vdW-DF3-opt2 gives Pd5ScS (P4/mmm) a calculated band gap of 0.00 eV.
HSE gives ZnCdSSe (P63mc) a calculated band gap of 2.25 eV. Measurements on Cd0.5Zn0.5S0.5Se0.5 (wurtzite, P63mc) find a band gap of 2.45 eV (film, 300 K, optical transmission).
GGA-PBEsol predicts that InAgGeO4 (I-4) (remark: doubtful) has an εs of 9.6.
SevenNet-0 (machine-learned potential) predicts that EuAgTeF (P4/nmm) has a lowest q = 0 optical phonon frequency ν_opt (minus sign if imaginary) of 39.68 1/cm.
HSE gives Bi2O2Te (bismuth oxytelluride) (I4/mmm) a calculated band gap of 0.32 eV.
GGA-PBEsol predicts that La3Sb2Te (P-3m1) has a theoretical density of 6.543 g/cm³, an avg. NN distance rNN of 3.198 Å, an a of 4.558 Å, a unit-cell parameter c of 11.12 Å and a mean distance between the lanthanum site and the 6 closest atoms of 3.218 Å.
PET-MAD-S 1.6 (machine-learned potential) predicts that RhRbCs2Cl6 (Fm-3m) has a mean atomic volume of 31.7 Å^3/atom.
WC gives ordered Li3Sb0.5As0.5 (P4/mmm) (superlattice with 1/1 periodicity) a me* of 0.34 m_e.
GGA-PBEsol predicts that CdMg3SSeTe2 (Cm) (remark: doubtful) has a hole eff. mass (directional harmonic avg.) of 0.389 m_e.
mBEEF predicts that MgPd5 (P-62m) (constrained to the Pd5Zn lattice) (remark: doubtful) has a density of states within about 0.2 eV of the Fermi energy of 1.171 states/eV per atom.
GGA-PBEsol gives Ir5Ru (Cmmm) a lowest q = 0 optical phonon frequency ν_opt (minus sign if imaginary) of 130.1 1/cm.
LDA predicts that TlSe3Cl (R3m) (remark: without LO-TO splitting) has a highest optical phonon frequency at Γ of 294 1/cm.